Simulation summary

| Crystal | Space group | Case | Method | Remark | Result | lab value |
|---|---|---|---|---|---|---|
| Janus SnSSe | - | two-dimensional structure, 3-layer-thick film | PBE+D3(BJ) | doubtful | electron affinity (EA) 5.71 eV | - |
| KLi3PbO4 | P-1 | - | DFT-r2SCAN | - | average volume per atom 12.3 Å3/atom | volume = 12.34 Å³/atom (diffraction) |
| rock-salt ZrN | Fm-3m | (110) surface, 14.5 Å film | DFT-PBEsol | - | mean nearest-neighbour (NN) spacing 2.218 angstrom; film thickness (nucleus to nucleus) 12.69 angstrom; smallest interatomic separation 2.146 angstrom | - |
| Al3As2Sb | P3m1 | (11-20) surface, 8.3 Å film | DFT-PBEsol | - | ionization energy 5.13 eV | - |
| zirconium molybdenum nitride (ZrMoN2) | P-6m2, hexagonal | O_N defect, 1 in every 18 substituted | DFT-PBE | - | near-Fermi-level density of states (DOS, window half-width ≈ 0.4 eV) 0.526 states/eV per atom | - |
| HfTi2SnO8 | Imm2 | - | DFT-PBE | - | E_f -2.73 eV/atom | - |
| Ge3SnSi2N8 | Pm, monoclinic | - | MACE-MPA-0 (machine-learned potential) | doubtful: the cell and its end members may not have kept one structure | E_mix (ref. Ge3Si3N8 and Ge3Sn3N8, both P-6) 47.11 meV per atom | - |
| NiAs-type BiNi | - | (10-10) facet, slab thickness = 14.2 Å | DFT-PBE | - | near-Fermi-level density of states (DOS, window half-width ≈ 0.2 eV) 0.706 states/eV per atom | - |
| hafnium platinum sulfide (HfPtS4) | P2/m, monoclinic | two-dimensional structure, 1-layer-thick film | PBE+D3(BJ) | doubtful: the cell's symmetry or starting geometry may have kept it from a lower structure | mean nearest-neighbour (NN) spacing 2.447 angstrom | - |
| zirconium tantalum carbide (ZrTaC2) | P4/mmm, tetragonal | (110) facet, slab thickness = 6.9 Å | DFT-PBEsol | doubtful: it includes the strain energy of another functional's geometry | surface energy 1.79 J/m^2 | - |
| WGeSi | Cmcm, orthorhombic | (010) facet, slab thickness = 12.1 Å | DFT-PBE | - | work function Φ 4.29 eV | - |
| rhombohedral Sb | - | (0001) facet, slab thickness = 18.4 Å | DFT-PBEsol | - | work function Φ 4.30 eV | Sb (A7, R-3m): work function = 4.56 eV (photoelectric) |
| scandium tantalum hydride (ScTaH2) | Pmmm, orthorhombic | in-plane biaxial strain of -0.75%, (001)-oriented, i.e. {001} in the tetragonal setting | DFT-PBEsol | - | cell length a 2.998 angstrom; cell parameter along the b axis 3.001 angstrom; c lattice constant 4.912 angstrom | - |
| scandium manganese sulfide (Sc2MnS3) | Immm, orthorhombic | - | DFT-r2SCAN | not the ground state; doubtful: it includes the strain energy of another functional's geometry | E_f -1.74 eV/atom | - |
| HfSiC2 | P3m1, trigonal | (11-20) facet, slab thickness = 6.7 Å | HSE06@PBE | - | calculated Eg 1.93 eV | - |
| scandium oxide (Sc2O3) | C2/m, monoclinic | (100) facet, slab thickness = 22.6 Å | DFT-PBE | - | ionization energy 6.30 eV | - |